Calculated properties

According to HSE06+SOC, Ba2CaSb2 (P-3m1) (on the lattice of Ba2SrSb2) has a theoretical band-gap energy of 0.68 eV.
At the optPBE-vdW level, KBaMo6Se6 (P-6) shows a volume per atom of 23.2 Å³ per atom.
At the MACE-MPA-0 (machine-learned potential) level, Hf2Zr2CN3 (P3m1) shows a lowest optical phonon frequency at Γ (imaginary shown as negative) of 86.60 cm⁻¹.
According to HSE, LiAlS2 (I-42d) has a theoretical direct band gap of 4.602 eV, a reciprocal of the direction-averaged inverse hole effective mass of 0.709 m_e, a G_H of 24.56 GPa, a Hill Young's modulus E_H of 63.17 GPa, a stiffness matrix element C11 of 71.55 GPa and a stiffness matrix element C12 of 30.34 GPa.
According to GGA-PBEsol, Mn2NiZnC (P4/mmm) (120° spin-spiral state) has a largest local spin magnetic moment μ_spin of 1.961 Bohr magnetons and an electronic DOS in a window of about ±0.4 eV centered on the Fermi energy of 0.813 states/eV per atom.
According to HSE06@PBE, AlAs ((001) plane strained biaxially by -2%) has a theoretical band-gap energy of 1.92 eV. Experiment gives unstrained AlAs (F-43m) a band gap of 2.16 eV.
At the r²SCAN level, Y6AgIn5 (Cmmm) shows an electronic DOS in a window of about ±0.4 eV centered on the Fermi energy of 0.570 states/eV per atom.
According to PET-MAD-S 1.6 (machine-learned potential), δ3-MoN has a volume per atom of 10.1 Å³ per atom. In experiments on it, the volume is 10.01 Å³/atom (diffraction).
At the AM05 level, TlLiZnS2 (I-4m2) shows a reciprocal of the direction-averaged inverse hole effective mass of 0.496 m_e, a G_H of 18.27 GPa, a Hill Young's modulus E_H of 47.54 GPa, a stiffness matrix element C11 of 82.55 GPa and a stiffness matrix element C12 of 24.37 GPa.
According to HSE, LaB4C4 (P-6m2) ((0001) plane strained biaxially by +2.4%) has a theoretical band-gap energy of 0.00 eV.
At the r²SCAN level, Ca3ZnO (Pm-3m) (+2% equibiaxial strain in (110), other strain components zero) shows an average distance from each atom to its closest neighbor of 2.625 Å, a shortest O nearest-neighbour distance of 2.426 Å and a longest center-to-vertex distance in the O coordination polyhedron of 2.450 Å.
According to SCAN+rVV10, HfCo2Ga (P42/mmc) has a net spin moment of 0.33 μB per atom. In the lab, HfCo2Ga (L2_1, Fm-3m) shows a saturation moment per atom of 0.135 μB.
According to r²SCAN, 2H-BaNiO3 has an electron effective mass m* of 1.48 m_e.
According to MACE-MPA-0+D3(BJ) (machine-learned potential), HfZr3S6Se2 (R-3m) (on the lattice of TiZr3S6Se2) has a stiffness matrix element C44 of 29.65 GPa, a Poisson's ratio (Voigt–Reuss–Hill average) of 0.283, a longitudinal sound velocity v_l (polycrystalline) of 4.348 km s⁻¹, an aggregate shear-wave velocity V_S of 2.393 km s⁻¹ and a θ_D from elastic constants of 281.7 K.
At the MACE-MPA-0 (machine-learned potential) level, Hf2PdPtGe2 (Pmc21) (remark: without LO-TO splitting) shows an ω_max(Γ) of 225 cm⁻¹.
At the r²SCAN level, Li2AlBSe4 (I-4) (remark: without LO-TO splitting) shows an ω_max(Γ) of 559 cm⁻¹.